DFT results

Sc5Si3 [P63/mcm, hexagonal] was studied in HISS, where its electronic density of states near the Fermi level (within about 0.4 eV) equals 0.406 states/eV per atom.

a (110)-oriented CsCl-type LaTl surface [Pm-3m, cubic] (film 11.1 angstroms in thickness) was studied in DFT-r2SCAN, where its work function Φ equals 3.0 eV.

a (001)-oriented CsF2Tl surface [C2/m, monoclinic] (film 10.8 angstroms in thickness) was studied in DFT (LDA) (remark: doubtful: it includes the strain energy of another functional's geometry), where its surface formation energy equals 0.2 J m⁻².

The (110) surface of Ag8In3 [C2/m] (7.4 Å film) was studied in HISS (remark: doubtful), where its electronic density of states near the Fermi level (within about 0.2 eV) equals 0.340 states/eV per atom.

Within r²SCAN+SOC, a (100)-oriented HfPtSr surface [P4/nmm, tetragonal] (film 4.7 angstroms in thickness) (remark: doubtful: it includes the strain energy of another functional's geometry) is found to have a surface formation energy of 1.0 J m⁻².

Neutral Au_Zr in AuGaSnZr [Pmmm, orthorhombic] (calculated in a cell of 32 atoms) was studied in optPBE-vdW, where its electronic density of states near the Fermi level (within about 0.4 eV) equals 0.446 states/eV per atom.

As measured, SiO2 (P42/mnm) has a C44 of 252 GPa (stishovite (rutile structure), 298 K), a Poisson's ratio of 0.204 (ultrasonic sound velocities), a longitudinal speed of sound of 11.7 km/s (stishovite, 298 K, isotropic average from elastic moduli), a transverse speed of sound of 7.16 km/s (stishovite, 300 K) and a Debye temperature of 1217 K (stishovite, from elastic constants, from room-temperature mean sound velocity). stishovite (silicon dioxide) [P42/mnm, tetragonal] was studied in MACE-MPA-0 (machine-learned potential), where its elastic tensor component C44 equals 226.6 GPa, its Poisson's ratio from the Hill-averaged bulk and shear moduli equals 0.210, its polycrystalline longitudinal sound velocity equals 11.60 km s⁻¹, its polycrystalline shear wave velocity equals 7.029 km s⁻¹ and its θD from the mean sound velocity equals 1151 K.

AgHfNb [P4/nmm, tetragonal] was studied in DFT (LDA), where its electronic density of states near the Fermi level (within about 0.2 eV) equals 0.804 states/eV per atom.

Within DFT-r2SCAN, P_As in a sheet of AsSnTe3 (1 in every 7 substituted) (remark: doubtful: the cells may differ in a second way, such as a distortion that only some of them made, so their differences needn't come from the stated change) is found to have an a of 4.168 Å, a thickness d from the bottommost to the topmost atom of 7.350 Å, a mean distance between the dopant and its 6 nearest neighbours of 2.935 Å and a relative change in area per atom of 1.752 %.

Ca3Ir2Zn3 [Cmcm, orthorhombic] was studied in DFT-HSE06, where its theoretical electronic band gap equals 0.0 eV.

Within DFT-PBEsol, a two-dimensional (2D) nanosheet of bismuth telluride chloride [P63mc, hexagonal] (1-layer) (remark: doubtful) is found to have a conduction band minimum below the vacuum level of 4.2 eV.

a (110)-oriented CuMn4Ti5 surface [P4/mmm, tetragonal] (film 4.2 angstroms in thickness) was studied in DFT-PBEsol, where its total magnetic moment per atom equals 0.4 μ_B/atom.